Calculated properties

Calculations on a nanosheet of NiIBr with HSE06 yield a theoretical band-gap energy of 2.35 eV. Calculations on AgIn (space group Pm, No. 6) with PBEsol yield an atomic volume of 20.0 Å³ per atom. Calculations on ZrSn₃S₈ (space group C2/m, No. 12) with rev-vdW-DF2 yield a formation enthalpy of -0.78 eV per atom. Calculations on Br substituting for Se in a sheet of VSe2 (7.14% Br) with PBE yield a N(E) within ~0.4 eV of EF of 0.559 states/eV per atom, a spin polarization P close to the Fermi level of 2.59 % and a net spin magnetisation per cell of 3.591 μ_B. Calculations on BiSb₅Te₅Se (space group P3m1, No. 156) with SevenNet-l3i5 (machine-learned potential) (remark: doubtful: it includes the strain energy of another functional's geometry) yield a formation enthalpy of -0.13 eV per atom. Calculations on tin incorporated on the arsenic sublattice (Sn_As) in CaAs₂O₆ (space group P3̄1m, No. 162) (1 out of 6) with PBE0 yield a theoretical width of the largest electronic gap close to EF of 4.964 eV, a theoretical HOMO-LUMO energy gap ΔEHL of 0.000 eV, a net spin magnetisation per cell of 1 μ_B and a largest local spin magnetic moment μ_spin of 0.083 μ_B. With PBE, we obtain for a (100)-oriented alpha-tungsten diphosphide surface (3.7-Å-thick slab) a N(E) within ~0.2 eV of EF of 0.582 states/eV per atom. Calculations on the (001) surface of CaMgSi (space group Pnma) (12.4 Å film) with HSE06 (remark: doubtful: the step to a band edge, which was taken from another method's bands, may not hold here) yield a theoretical direct gap Eg,dir of 0.554 eV. When bulk CaMgSi (Pnma) is measured, the band gap is 0.26 eV (photoemission). With PBE, we obtain for a (112̄0)-oriented Pt₂Si₃ surface (space group P6₃/mmc, No. 194) (3.9-Å-thick slab) (remark: doubtful) a N(E) within ~0.2 eV of EF of 0.359 states/eV per atom. Calculations on substitutional platinum (Pt_Ag) (site 1 of 2) in 4H-metallic silver (2.78% Pt-doped) with PBE yield a cell length a of 2.933 Å, a cell parameter along the c axis of 9.544 Å, an average of the 12 shortest interatomic distances from the doping site of 2.909 Å and a volumetric strain based on volume per atom of -0.372 %. With PBEsol, we obtain for a nanosheet of BiSb₃Ta₄Se₁₆ a ⟨dNN⟩ of 2.614 Å, a thickness between the outermost atoms of 3.425 Å, a cell length a of 13.31 Å, a cell length b of 14.12 Å, a mean nearest-neighbour (NN) distance of antimony for a coordination number of 6 of 2.841 Å and a mean nearest-neighbour (NN) distance of bismuth for a coordination number of 6 of 2.914 Å. With PBE, we obtain for the (010) surface of Ta4V (space group Fmmm) (9.2 Å film) a vacuum work function of 4.34 eV. Calculations on the (100) face of low cristobalite (silicon(IV) oxide) (7.6-Å-thick slab) with revTPSS (remark: doubtful: it includes the strain energy of another functional's geometry) yield a surface energy of 0.49 J/m2. In the lab, SiO2 (phase not stated) shows a mean surface energy of 0.287 J/m². With optB88-vdW, we obtain for indium incorporated on the silicon sublattice (In_Si) (site 3 of 3) in TiSiC₂ (space group P3m1, No. 156) (11.1% In-doped) a theoretical width of the largest electronic gap close to EF of 0.537 eV and a theoretical HOMO-LUMO energy gap ΔEHL of 0.000 eV. Calculations on Ba₂ZrTiO₆ (space group P4/mmm, No. 123) with PBE yield an atomic volume of 14.1 Å³ per atom. With PBEsol, we obtain for a (100)-oriented PdNiGeSi surface (space group Pmn2₁, No. 31) (5.1-Å-thick slab) a surface energy of 1.56 J/m2.